Simulation summary

formula  symmetry  case  theory  remark  result  experiment
SiO2  P1  -  HSE06@PBE  -  calculated largest gap near EF 7.498 eV; calculated energy gap between occupied and unoccupied states 7.498 eV  SiO2 (amorphous, fused silica): band gap = 8.9 eV
monoclinic ordered Hg0.4Zn0.6S0.8Se0.2  No. 8  neutral point defect Zn_Hg (next to 4 S), 30-site supercell  GGA-PBE  -  calculated largest gap near EF 0.686 eV; calculated energy gap between occupied and unoccupied states 0.686 eV  -
trigonal ordered WS1.5Se0.5  No. 164  -  HSEsol  -  calculated largest gap near EF 1.197 eV; calculated energy gap between occupied and unoccupied states 1.197 eV  -
monoclinic HgAlInS2Se2  No. 5  neutral point defect Va_In, 35-site supercell  HSE06@PBE  doubtful  calculated largest gap near EF 1.355 eV  -
rhombohedral Ge5Si9  No. 160  -  r²SCAN  doubtful  calculated largest gap near EF 0.647 eV; calculated energy gap between occupied and unoccupied states 0.647 eV  -
rhombohedral InGaO3  No. 148  -  PBE+D4  -  calculated largest gap near EF 1.701 eV; calculated energy gap between occupied and unoccupied states 1.701 eV  InGaO3 (β-Ga2O3 type, C2/m): band gap = 3.3 eV (approximate)
monoclinic InGa2As3  No. 8  neutral point defect Ga_In, +0.8% biaxial strain in the (10-10) plane (cubic {211}), 24-atom supercell  HSE  doubtful: the step to a band edge, which was taken from another method's bands, may not hold here  calculated largest gap near EF 0.519 eV; calculated energy gap between occupied and unoccupied states 0.519 eV  -
orthorhombic TaNbO5  No. 71  point defect Hf_Nb, substitution level 1/4  r²SCAN  doubtful: the cell isn't fully relaxed  calculated largest gap near EF 2.439 eV; calculated energy gap between occupied and unoccupied states 0.000 eV  -
kesterite-type Cu2ZnSnS4  -  point defect Ge_Sn, substitution level 1/4  GGA-PBEsol  -  calculated largest gap near EF 0.289 eV; calculated energy gap between occupied and unoccupied states 0.023 eV  -
trigonal GaAl2P3  No. 156  point defect Sn_Ga, substitution level 1/4  SCAN  -  calculated largest gap near EF 1.802 eV; calculated energy gap between occupied and unoccupied states 0.000 eV  -
α-PbF2  -  point defect In_Pb, substitution level 1/8  GGA-PBE  -  calculated largest gap near EF 2.278 eV; calculated energy gap between occupied and unoccupied states 0.354 eV  undoped PbF2 (Fm-3m): band gap = 5.84 eV (298 K, reflectance)
triclinic ordered Ga0.25Al0.75P  No. 1  -  HSE06@PBE  -  calculated largest gap near EF 2.295 eV; calculated energy gap between occupied and unoccupied states 2.295 eV  -
trigonal ordered Cd0.5Zn0.5S  No. 156  point defect Au_Cd (site 1 of 2), Au doping level: 12.5%  GGA-PBEsol  doubtful: the moment doesn't fit the electron count, so bands are partly filled on this k-mesh  calculated largest gap near EF 0.880 eV; calculated energy gap between occupied and unoccupied states 0.000 eV  -
trigonal LaYO3  No. 156  point defect N_O (site 7 of 9), N doping level: 11.1%  r2SCANh  doubtful: the moment doesn't fit the electron count, so bands are partly filled on this k-mesh  calculated largest gap near EF 3.699 eV; calculated energy gap between occupied and unoccupied states 0.000 eV; net μ_spin per cell 0.500 μB; maximum local spin moment 0.337 μB  -
trigonal YGaAl2N4  No. 156  neutral point defect O_i, 32-site supercell  HSEsol  -  calculated largest gap near EF 3.224 eV; calculated energy gap between occupied and unoccupied states 3.224 eV  -
monoclinic GaAl2N3  No. 3  neutral point defect H_i, 24-site supercell  r²SCAN  -  calculated largest gap near EF 3.434 eV; calculated energy gap between occupied and unoccupied states 0.000 eV  GaAl2N3 (alloy, P63mc): band gap = 4.87 eV (film, optical transmittance and reflectance)